* tetragonal Ag₃Pd (I4/mmm): r2SCAN cell volume per atom 16.6 A^3/atom
* triclinic As₄Se₇ (P1̄): rVV10 DOS within ~0.4 eV of EF 0.289 states/eV per atom, Hill-averaged shear modulus GH 9.62 GPa, modulus of elasticity (Hill average) 25.28 GPa, Poisson's ratio (Voigt–Reuss–Hill average) 0.314
* tetragonal GaIr₂Sc₃ (P4/mmm): PBEsol E_f -0.90 eV/atom
* cubic AsAuBaCa (F4̄3m): WC C44 12.13 GPa, Poisson's ratio (Voigt–Reuss–Hill average) 0.327, isotropic aggregate VP 3.258 km s⁻¹, transverse sound velocity vt of the polycrystalline aggregate 1.653 km s⁻¹, Debye temperature from elastic constants 183.9 K
* trigonal FLi₂O₂Rh (P3̄m1): r2SCAN (remark: doubtful) reciprocal of the direction-averaged inverse hole effective mass 5.349 mₑ
* zincblende BiIn: r²SCAN-L theoretical bandgap 0.00 eV
* cubic H₆NaRuY (F4̄3m): r²SCAN+SOC cell volume per atom 9.5 A^3/atom
* tetragonal GeRu₄Zn₂Zr (P4/mmm): PBEsol C33 301.8 GPa, C44 116.2 GPa, Poisson's ratio (Voigt–Reuss–Hill average) 0.311, isotropic aggregate VP 5.734 km s⁻¹, transverse sound velocity vt of the polycrystalline aggregate 3.002 km s⁻¹, Debye temperature from elastic constants 413.6 K
* rhombohedral C₂Nb₂Ta (R3̄m): vdW-DF-cx theoretical bandgap 0.00 eV
* rhombohedral F₆MgPb (R3̄): PBEsol cell volume per atom 14.3 A^3/atom [experiment: volume = 13.88 Å³/atom (diffraction)]
* luzonite-type As₄Ga₃In: evGW@r²SCAN theoretical minimum direct band gap 1.062 eV [experiment: In0.25Ga0.75As (alloy, F-43m): band gap = 1.18 eV (film, strained on GaAs, optical measurement)]
* trigonal Ba₃O₂P₂S₆ (P3̄m1): r²SCAN+rVV10 cell volume per atom 24.2 A^3/atom
* SrCa3Pt (Pm-3m): LDA+SOC DOS within ~0.2 eV of EF 0.644 states/eV per atom
* alpha-PtTi, (001) plane strained biaxially by +2%, remaining dimensions unchanged: r2SCAN (remark: without LO-TO splitting) highest optical phonon frequency at Γ 227 cm^-1
* Bi2Ti4O11 (C2/m), +2% biaxial strain in the (001) plane, other dimensions held: HSE06 average nearest-neighbor distance 1.944 Å, distance from bismuth to the closest atom in its first coordination shell 2.114 Å, longest center-to-vertex distance in the Bi coordination polyhedron 2.469 Å
* orthorhombic CoFe₆Ni₃ (Amm2): LDA magnetic moment 1.61 μ_B/atom
* monoclinic AlBInP₃ (Cm), +1.2% uniaxial strain parallel to [010]: PBEsol+D3 cell volume per atom 18.5 A^3/atom
* orthorhombic Ag₃PS₄ (Pmn2₁), +0.5% isotropic strain within the (100) plane: PBEsol (remark: doubtful) static dielectric constant κ 10.1
* orthorhombic Mg₄PbSe₅ (Imm2): PBEsol+D3(BJ) (remark: doubtful: it includes the strain energy of another functional's geometry) E_f -0.95 eV/atom
* rhombohedral Br₂INa (R3̄m): DD-RSH-CAM theoretical minimum direct band gap 3.458 eV
* trigonal BaGe₂ScZn₂ (P3̄m1): PBEsol lowest zone-center optical phonon frequency (negative if imaginary) 82.81 cm^-1, phonon-induced electrical resistivity parallel to the basal plane at 300 K 29.18 μΩ-cm, c-axis electron-phonon resistivity at 300 K 112.0 μΩ-cm, dimensionless electron–phonon coupling λel-ph 0.386, conduction-electron mean free path at 300 K 5.258 nm
* rhombohedral BrNSr₂ (R3m): PET-OMat-S (machine-learned potential) E_f -1.36 eV/atom
* trigonal Hg₃Mg₃S₄Te₂ (P3m1): MACE-MPA-0 (machine-learned potential) (remark: without LO-TO splitting) highest optical phonon frequency at Γ 332 cm^-1
* rhombohedral Nb₂W₅ (R3̄m): OFR2 DOS within ~0.2 eV of EF 0.393 states/eV per atom